Computed values

Compound  Space group  System  Functional  Remark  Result  measured
Bi2InS4I  C2/m, no. 12  -  PBEsol  -  average electron effective mass 0.35 m_e  -
Zr3Ti3GaBi2  P-62m, no. 189  (0001) biaxial strain, ε = +1.6%  r²SCAN  -  strain component in the direction normal to (0001) -1.256 %  -
NaLiGeTeO6  R3, no. 146  -  PBEsol  -  atomic volume 12 Å^3/atom  -
Ti3Cu4  I4/mmm, no. 139  (001) biaxial strain, ε = +2.4%  r²SCAN  -  N(E) within ~0.2 eV of E_F 0.387 states/eV per atom; spin polarization ratio near the Fermi energy -10.42 %; maximum atom-resolved spin moment 0.383 Bohr magnetons; energy relative to the unstrained structure 10.53 meV/atom; average of the two in-plane principal stresses (tension taken as positive) 5.230 GPa  unstrained Ti3Cu4 (I4/mmm): ordered moment = 0.17 μB (single crystal, for Ti, 5 K, single-crystal neutron diffraction)
Ti2Rh  I4/mmm, no. 139  P = 2.5 GPa  r²SCAN  -  volume change -1.405 %  -
LaZnAl  P6_3mc, no. 186  sheared by +3.38% between the [11-20] and [1-100] axes  r²SCAN  -  energy relative to the unstrained structure 3.829 meV/atom; τ 1.447 GPa  -
CaPb3  Pm-3m, no. 221  (001) biaxial strain, ε_∥ = -3%, ε_⊥ = 0  PBEsol  -  mean nearest-neighbour (NN) spacing 3.338 Å; minimum first-shell coordination distance d_min of Pb 3.338 Å; maximum distance from Pb to its first-shell neighbors 3.390 Å  -
BaSrCrSnO6  F-43m  -  LAK  -  N(E) within ~0.2 eV of E_F 0.494 states/eV per atom; spin polarization ratio near the Fermi energy 100 %; maximum atom-resolved spin moment 2.186 Bohr magnetons  -
CaAuLi3  I4mm, no. 107  -  r²SCAN  -  ρ_calc 3.766 g cm⁻³; mean nearest-neighbour (NN) spacing 2.761 Å; unit-cell edge length a 4.154 Å  -
HfTa2Ge2  P4/mbm, no. 127  uniaxial strain ∥ [110]: +2%  PET-OMat-S (machine-learned potential)  -  atomic volume 18 Å^3/atom  -
TaAg6Sb  P4/mmm, no. 123  -  HSE06  doubtful: it relaxed to a cell whose proportions differ from the given one's by over 8%  bulk modulus B_0 101 GPa  -
Na2OsCl6  R-3, no. 148  (0001) biaxial strain, ε = -0.5%  r2SCAN+rVV10  -  total magnetic moment per atom 0.2 μB per atom  -